{"compound": "intermetallic Co5Ni3Al18", "space_group": "Cm, no. 8", "method": "DFT-PBE", "net magnetic moment μ [μB per atom]": 0.00}
{"compound": "Ge2VSbTe5", "space_group": "P3m1, no. 156", "system": "-0.75% biaxial strain in the (0001) plane", "method": "rev-vdW-DF2", "net magnetic moment μ [μB per atom]": 0.23}
{"compound": "HfVCSi", "space_group": "R3m, no. 160", "method": "WC", "remark": "doubtful: the smearing may have much effect on the result", "net magnetic moment μ [μB per atom]": 0.00}
{"compound": "chromium manganese silicide (Cr4MnSi3)", "space_group": "I4/mcm, no. 140", "method": "DFT-PBE", "net magnetic moment μ [μB per atom]": 0.78}
{"compound": "GaVCGe", "space_group": "P3m1, no. 156", "method": "DFT-PBEsol", "net magnetic moment μ [μB per atom]": 0.18}
{"compound": "Cr4AlN3", "space_group": "P63/mmc", "system": "on the lattice of Ti4AlN3", "method": "DFT-PBEsol", "net magnetic moment μ [μB per atom]": 1.03}
{"compound": "MnFePtCo5", "space_group": "Pmmm", "system": "-1.2% uniaxial strain along [001]", "method": "DFT (LDA)", "net magnetic moment μ [μB per atom]": 1.15}
{"compound": "Mn6Cu2CO", "space_group": "P4/mmm, no. 123", "method": "DFT-PBE", "net magnetic moment μ [μB per atom]": 1.84}
{"compound": "L10 NiFe", "space_group": "P4/mmm", "system": "+1% biaxial strain in the (001) plane, other dimensions held", "experiment": "unstrained Fe0.5Ni0.5 (alloy, Fm-3m): saturation moment per atom = 1.69 μB (experimental value quoted from Swartzendruber et al.)", "method": "DFT-PBEsol", "net magnetic moment μ [μB per atom]": 1.60}
{"compound": "spinel manganese thiochromite", "space_group": "Fd-3m, no. 227", "experiment": "saturation moment per atom = 0.1857 μB (powder, 4.2 K, magnetisation)", "method": "DFT-r2SCAN", "remark": "not the ground state", "net magnetic moment μ [μB per atom]": 1.57}
{"compound": "copper tin zinc oxide (CuSn2ZnO4)", "space_group": "P4/nmm, no. 129", "system": "on the lattice of CdSn2ZnO4", "method": "PBE+D3(BJ)", "remark": "doubtful", "net magnetic moment μ [μB per atom]": 0.04}
{"compound": "intermetallic Fe2CoNi", "space_group": "P4/mmm, no. 123", "system": "-2.25% uniaxial strain along [100], other dimensions held", "method": "DFT (LDA)", "net magnetic moment μ [μB per atom]": 1.58}
{"compound": "molybdenum iron boride (MoFe2B4)", "space_group": "Immm, no. 71", "system": "-1.5% uniaxial strain along [010], other dimensions held", "method": "DFT (LDA)", "net magnetic moment μ [μB per atom]": 0.18}
{"compound": "FeNiO2F2", "space_group": "Pc, no. 7", "method": "DFT-r2SCAN", "net magnetic moment μ [μB per atom]": 0.00}
{"compound": "Ba2MnGe2O8", "space_group": "P4bm, no. 100", "method": "PBE+U", "net magnetic moment μ [μB per atom]": 0.23}
{"compound": "intermetallic RhNi2Fe3", "space_group": "P3m1, no. 156", "method": "DFT-PBE", "net magnetic moment μ [μB per atom]": 1.75}